First-principles data

YbAl2Ge2, (0001) film, about 14 Å thick
functional: HSE06
computed VBM–CBM gap: 0.0 eV

Ir2 Mg3 Y3 Zn1 (P31m, trigonal), point defect Zr(Y), sublattice concentration 1/9
functional: LDA
remark: doubtful: it includes the strain energy of another functional's geometry
substitution energy E_sub: 0.4 eV

Nb2RuB2 (P4/mnc), C substituting for B, 1 in 16
functional: r²SCAN+SOC
remark: doubtful: it includes the strain energy of another functional's geometry
substitution energy E_sub: 1.4 eV

Au1 Co1 Cu1 Sn3 (P-3m1, trigonal), (10-10) slab, thickness t = 10.6 Å
functional: r2SCAN
density of electronic states g(E) within roughly 0.2 eV on either side of the Fermi level: 0.584 states/eV per atom

Al1 Ta2 W1 (P4/mmm, tetragonal), (110) slab, thickness t = 7.0 Å
functional: r²SCAN+SOC
WF: 4.9 eV

As1 Bi1 Sr3 (Pmmn, orthorhombic), (100) slab, thickness t = 7.2 Å
functional: sX-LDA
E_vac − E_CBM: 3.8 eV

Cu1 Lu1 O3 (Pnma, orthorhombic), (100) slab, thickness t = 6.1 Å
functional: HSE12s+SOC
computed VBM–CBM gap: 2.1 eV

Ge1 In1 Te3 (P-31m, trigonal), sheet, 1 ML
functional: HSE06+D3(BJ)
remark: doubtful: it includes the strain energy of another functional's geometry
formation energy per atom: -0.1 eV per atom

Rh5 Si1 Zr1 (P4/mmm, tetragonal), point defect Ag(Rh) (11-fold site), sublattice concentration 1/20
functional: r2SCAN
substitution energy E_sub: 0.9 eV

Hg1 Rb1 Sb1 Se3 (P21/c, monoclinic), (001) slab, thickness t = 4.2 Å
functional: PBEsol+D3
E_vac − E_CBM: 3.4 eV

Bi1 Br1 Se1, neutral point defect V(Br) in a sheet, supercell size: 36 atoms, reference: pure elements
functional: MACE-MPA-0 (machine-learned potential)
defect formation energy: 1.8 eV

SrRu2IrGa4 (R-3m), Pt substituting for Ir, 1 in 4
functional: optB88-vdW
remark: doubtful: it includes the strain energy of another functional's geometry
substitution energy E_sub: -0.4 eV

Ru2Co3NiAl6 (Pmmm), neutral Ni-on-Ru antisite, 24-atom cell
functional: optB88-vdW
density of electronic states g(E) within roughly 0.4 eV on either side of the Fermi level: 0.425 states/eV per atom

Al1 Ga5 P3 Sb3 (Pmm2, orthorhombic)
functional: DD-RSH-CAM
computed width of the largest electronic gap close to EF: 0.905 eV
computed gap between the highest occupied and lowest unoccupied levels: 0.905 eV

Al1 Cu1 Mn1 Pt1 (F-43m, cubic), (110) slab, thickness t = 10.6 Å
functional: mBEEF
magnetic moment: 1.1 μ_B/atom

Ce1 Mg1 (Pm-3m, cubic)
functional: PBEsol
atomic volume: 27 Å^3/atom
lab value: volume 29.61 Å³/atom (diffraction)

Au6In2Sn (C2/m)
functional: BEEF-vdW
computed VBM–CBM gap: 0.0 eV

Cu1 Ge1 Si1 Ti1 (P4/nmm, tetragonal), (101) slab, thickness t = 10.0 Å
functional: PET-OMat-S (machine-learned potential)
E_surf: 1.6 J/m2

LiMgN (F-43m), (110) surface, 8.8 Å film
functional: WC
valence band maximum below the vacuum level: 3.8 eV

Cd4 S1 Se1 Te2 (Amm2, orthorhombic)
functional: SevenNet-l3i5 (machine-learned potential)
atomic volume: 32 Å^3/atom

S1 Se1 Zr1 (P2/m, monoclinic), sheet, 2 monolayers
functional: vdW-DF3-opt2
E_vac − E_CBM: 5.5 eV

Hf2Ti3C4 (C2/m), Si substituting for C (next to 1 Hf and 5 Ti), 1 in 12
functional: PBEsol
density of electronic states g(E) within roughly 0.4 eV on either side of the Fermi level: 0.309 states/eV per atom

As1 Np1 S1 (P4/nmm, tetragonal), (100) slab, thickness t = 7.6 Å
functional: PET-OMat-S (machine-learned potential)
E_surf: 1.0 J/m2

ordered PdSe0.5S1.5 (P21, monoclinic), point defect As(Se), sublattice concentration 1/4
functional: rVV10
density of electronic states g(E) within roughly 0.4 eV on either side of the Fermi level: 0.292 states/eV per atom

Mo1 S1 Se1 (R3m, rhombohedral), sheet, 4 monolayers
functional: MS1
remark: doubtful
conduction-band effective mass: 0.69 m_0

NaZrS2 (R-3m), (11-20) surface, 3.6 Å film
functional: r2SCAN
E_surf: 0.7 J/m2

Mo1 S6 W1 Zr1 (Cm, monoclinic), sheet, 1 ML
functional: r²SCAN+rVV10
formation energy per atom: -1.1 eV per atom

B1 S5 Y6 (C2/m, monoclinic), neutral point defect V(S) (site 1 of 3), 36-atom supercell
functional: HSE06
density of electronic states g(E) within roughly 0.4 eV on either side of the Fermi level: 0.282 states/eV per atom

tetragonal Sr2FeMoO6 (I4/m, tetragonal), (100) slab, thickness t = 5.5 Å
functional: PBEsol
density of electronic states g(E) within roughly 0.2 eV on either side of the Fermi level: 0.282 states/eV per atom
spin polarization P close to the Fermi level: -99.73 %
maximum spin magnetic moment on a single atom: 3.126 μB

Hf1 Si6 Ta1 Zr1 (P2, monoclinic), point defect Nb(Ta), sublattice concentration 1/4
functional: PBEsol
density of electronic states g(E) within roughly 0.4 eV on either side of the Fermi level: 0.286 states/eV per atom

Ba3In4Ge2 (C2/m)
functional: PBEsol
a: 12.34 Å
lattice constant b: 4.757 Å
cell parameter along the c axis: 9.653 Å

Mo1 Ta2 (I4/mmm, tetragonal), neutral point defect Ta(Mo), Ta-rich case, periodic cell with 27 atoms
functional: r²SCAN+SOC
defect formation energy: 0.2 eV